Computed values

tetragonal Mn2PdGa (No. 139)
functional: r²SCAN
V/N: 14 Å3/atom

monoclinic SnNb2O5 (No. 7)
functional: r2SCAN+rVV10
V/N: 14 Å3/atom

hexagonal WO3 (tungstic oxide) (No. 185)
functional: HSEsol
V/N: 15 Å3/atom
measured: WO3 (P21/c): volume 13.22 Å³/atom (diffraction)

monoclinic Sb3Te5 (No. 11)
functional: r2SCAN+rVV10
V/N: 34 Å3/atom

trigonal ScIn3S6 (No. 156)
functional: r2SCAN+rVV10
V/N: 23 Å3/atom

hexagonal Mg2Cr2S5 (No. 187)
functional: r2SCAN+rVV10
V/N: 18 Å3/atom

Mg2Ti2Se5 (I4/mmm)
functional: r2SCAN+rVV10
V/N: 21 Å3/atom

ZnGeC (P1)
functional: r²SCAN
V/N: 16 Å3/atom

monoclinic Bi2Pd3S6 (No. 12)
functional: r2SCAN+rVV10
V/N: 21 Å3/atom

triclinic Ti4Te5 (No. 1)
functional: r2SCAN+rVV10
V/N: 25 Å3/atom

Ni2·H2O (Pc)
functional: r2SCAN+rVV10
V/N: 8 Å3/atom

tetragonal Zr5Al3C2 (No. 139)
functional: r²SCAN
V/N: 18 Å3/atom

monoclinic YSc2Ge (No. 11)
functional: r²SCAN
V/N: 24 Å3/atom

cubic Cd3Co3Fe2O12 (No. 230)
functional: r2SCAN+U
V/N: 12 Å3/atom

monoclinic Ca6Mg3Al (No. 11)
functional: r²SCAN
V/N: 32 Å3/atom

tetragonal Cs2MnF5 (No. 123)
functional: r2SCAN+U
V/N: 22 Å3/atom